D019 WCo3 was studied in GGA-PBEsol, where its net magnetization equals 0.19 μB/atom.
LaFe2Si (P6_3/mmc, #194) was studied in WC (remark: doubtful: it includes the strain energy of another functional's geometry), where its ΔHf equals -0.30 eV per atom.
cubic perovskite potassium niobate (+1% [001] uniaxial strain) was studied in HSE, where its volume per atom equals 12.7 Å^3/atom. Measurements on unstrained KNbO3 (P4mm) find a volume of 12.98 Å³/atom (diffraction).
Co2Cu4AgNi (Pmm2) was studied in EAM (force field), where its softest optical mode frequency at q = 0 (negative if unstable) equals 53.15 1/cm.
Within DFT-LDA, ScTiAg4 (P4/mmm, #123) (at the lattice parameters of ScTiCu4) is found to have a density of states N(E) averaged over approximately EF ± 0.2 eV of 0.480 states/eV per atom, a spin polarization ratio near the Fermi energy of 6.14 % and a maximum atom-resolved spin moment of 0.224 μ_B.
Within r2SCANh, GeBi4S7 (Cm, #8) is found to have a calculated Eg of 1.41 eV.
Within HSEsol, C4H6N4O3Se2 (P-1, #2) (at the lattice parameters of C4H6N4O3S2) is found to have a conduction-band effective mass of 2.04 mₑ.
LaFe2Pb (P63/mmc) was studied in MACE-MPA-0 (machine-learned potential), where its ΔHf equals 0.16 eV per atom.
Within SevenNet-l3i5 (machine-learned potential), Pt3Al4 (R-3m) is found to have a c44 of 27.33 GPa, a νH of 0.417, a longitudinal sound speed in the polycrystalline material of 4.186 km s⁻¹, an isotropic aggregate VS of 1.580 km s⁻¹ and a Debye temperature from elastic constants of 213.0 K.
Within HSE, WPdNi2Ge2 (P4mm) (+2.25% shear strain between [110] and [001]) is found to have a density of states N(E) averaged over approximately EF ± 0.2 eV of 0.444 states/eV per atom, a strain energy per atom of 1.298 meV atom⁻¹ and a τ of 1.382 GPa.
Within rigid-ion Morse (force field), ilmenite magnesium metastannate is found to have a K0 of 150 GPa.
Ca2YO3 (P-3m1, #164) was studied in r2SCAN+D3(BJ)-ATM, where its volume per atom equals 13.6 Å^3/atom.